Calculated properties

1. RhTi (P4/mmm, No. 123): r2SCAN cell volume per atom 14.8 Å3/atom; vs expt.: volume 14.60 Å³/atom (diffraction)
2. MoTiN2 (R-3m, No. 166): SevenNet-l3i5 (machine-learned potential) (remark: without LO-TO splitting) highest Γ-point phonon frequency 468 1/cm
3. Zr2VN3 (P-3m1, No. 164): PBE (remark: doubtful) E_f -1.45 eV per atom
4. ZrMnO3 (R3c, No. 161): HSE06 calculated E_gap 4.61 eV
5. PtSnSe4 (P-3m1, No. 164), +1% uniaxial strain along [11-20]: PBE+D3(BJ) cell volume per atom 22.5 Å3/atom
6. CoMoTi (Ima2, No. 46), -1.2% biaxial strain in the (100) plane: EAM (force field) cell volume per atom 14.7 Å3/atom
7. Cd2PI (P3m1, No. 156), +3% uniaxial strain along [11-20], other dimensions held: LDA elastic strain energy 5.741 meV/atom, applied uniaxial stress (σ > 0 for tension) 1.989 GPa
8. BaHfFe2Si2 (P4mm), +1.6% biaxial strain in the (100) plane: SevenNet-0 (machine-learned potential) cell volume per atom 20.5 Å3/atom
9. BiLaBaCl8 (C2, No. 5), +1% uniaxial strain along [010]: PBEsol (remark: doubtful) electron effective mass m* 1.09 mₑ
10. Ni4PtSi5 (P4/mmm, No. 123): PBE DOS within ~0.2 eV of EF 0.347 states/eV per atom
11. MoCrO6 (P4/mbm, No. 127): r2SCAN E_f -1.58 eV per atom
12. ε-TiH2 (I4/mmm), +1% biaxial strain in the (110) plane: r2SCAN calculated E_gap 0.00 eV; vs expt.: unstrained TiH2 (Fm-3m): band gap 0 eV (metallic, no gap)